* (110) MgAgAs-type ScAuSn surface, slab thickness = 4.5 Å: DFT (PBEsol) ionization potential 4.1 eV
* Sc2AlN3 (I4/mmm), (001) surface, 19.6 Å film: r2SCAN meta-GGA ionization potential 3.2 eV
* Bi2Te3 (R-3m), sheet, 2 layers: PBE+D3 ionization potential 5.1 eV [expt.: Bi2Te3 (R-3m): ionisation energy = 5.3 eV (photoemission threshold)]
* 3R-molybdenum disulfide (R3m, no. 160), 2D sheet, 2L: HSE06@PBE (remark: doubtful) ionization potential 5.6 eV [expt.: MoS2 (2H monolayer, P63/mmc): ionisation energy = 6.02 eV (monolayer, UPS)]